- CdTe (P42/mnm): DFT-LDA calculated minimum direct energy gap 0.878 eV [measured: CdTe (F-43m): band gap = 1.5 eV (bulk)]
- GeSi4 (Imm2): r2SCAN meta-GGA calculated minimum direct energy gap 1.014 eV
- Cs2Pb2I2Cl3Br (Amm2): r2SCAN meta-GGA calculated minimum direct energy gap 2.099 eV
- chalcopyrite MgSiP2, -2.25% uniaxial strain along [001], other dimensions held: optB86b-vdW calculated minimum direct energy gap 1.196 eV [measured: unstrained MgSiP2 (chalcopyrite, I-42d): band gap = 2.34 eV (UV-vis-NIR transmittance)]
- MgCdZnS3 (P3m1), -3.6% biaxial strain in the (0001) plane: rVV10 calculated minimum direct energy gap 1.501 eV
- Si7Ge9 (P3m1): HSE06 hybrid DFT calculated minimum direct energy gap 0.929 eV
- SiSe2 (Ibam), at 8 GPa: QSGW calculated minimum direct energy gap 2.739 eV
- MgBe2Zn2Te5 (R3m): GW (G₀W₀@r²SCAN) calculated minimum direct energy gap 3.159 eV
- Mg3ZnSe3Te (Pm), on the lattice of Cd3ZnSe3Te: HSE06 hybrid DFT calculated minimum direct energy gap 2.531 eV
- Cd3Hg2Se5 (R3m), +0.5% biaxial strain in the (10-10) plane: CAM-B3LYP+SOC calculated minimum direct energy gap 2.731 eV
- SrZrSi2O7 (C2), +2% biaxial strain in the (001) plane, other dimensions held: DFT (PBEsol) calculated minimum direct energy gap 4.561 eV
- HgMoO4 (C2/c): vdW-DF3-opt1 calculated minimum direct energy gap 2.341 eV